DFT results

## ilmenite-type cobalt titanate
r2SCAN results
cohesive energy (E_c): 6.04 eV atom⁻¹

## divanadium carbide [Pbcn]
optB88-vdW results
lattice constant a: 4.527 Å
b lattice parameter: 5.747 Å
unit-cell parameter c: 5.028 Å
observed: a = 4.57, b = 5.742, c = 5.026 Å (diffraction, on the paper's own axes)

## alpha-lithium orthoborate
PBE results
volume per atom: 8.9 Å^3/atom
observed: volume = 8.74 Å³/atom (diffraction)

## GdIn3 [Pm-3m]
vdW-DF-cx results
volume per atom: 24.3 Å^3/atom

## Rb2Cu2TiS4 [P42/mcm], on the r2SCAN structure
HSE06 results
calculated bandgap: 2.63 eV
observed: band gap = 2.19 eV (optical absorption)

## A15 niobium-germanium [Pm-3n]
vdW-DF-cx results
volume per atom: 16.7 Å^3/atom
observed: volume = 17.25 Å³/atom (diffraction)

## green phase BaYb2CuO5
revPBE results
magnetization M: 0.11 μB per atom

## hexagonal close-packed technetium
rVV10 results
incompressibility: 287 GPa
observed: bulk modulus = 281 GPa

## LiFePO4 [Pnma]
B3LYP results
formation energy: -2.33 eV atom⁻¹
observed: formation enthalpy = -1616 kJ/mol (high-temperature drop calorimetry)

## CuHg(SeO3)2 [P21/c], on the r2SCAN structure
r2SCANh results
calculated bandgap: 3.18 eV

## ferberite (FeWO4) [P2/c]
BEEF-vdW results
spin contribution to the Fe magnetic moment: 3.37 μ_B
observed: ordered moment = 4.75 μB (for Fe, 30 K, neutron powder diffraction)

## osmium sesquisilicide [Pbcn]
r2SCAN+D4 results
lattice constant a: 11.157 Å
b lattice parameter: 8.944 Å
unit-cell parameter c: 5.577 Å
observed: a = 11.094, b = 8.927, c = 5.551 Å (diffraction, on the paper's own axes)

## orthorhombic Sb2Se3 [Pnma], on the r2SCAN+rVV10 structure
r2SCANh results
calculated bandgap: 1.50 eV
observed: band gap = 1.2 eV (orthorhombic)

## beta-PbO2 [P42/mnm], on the r2SCAN structure
RPA results
formation energy: -0.94 eV atom⁻¹
observed: formation enthalpy = -277.4 kJ/mol (tetragonal, 298 K)

## In4(P2S6)3 [P21/c]
revPBE+D3 results
lattice constant a: 6.605 Å
b lattice parameter: 10.459 Å
unit-cell parameter c: 18.051 Å
β: 107.76 degrees

## monoclinic cesium dihydrogen phosphate [P21/m]
vdW-DF3-opt2, Reuss's bound, as under hydrostatic pressure results
incompressibility: 24 GPa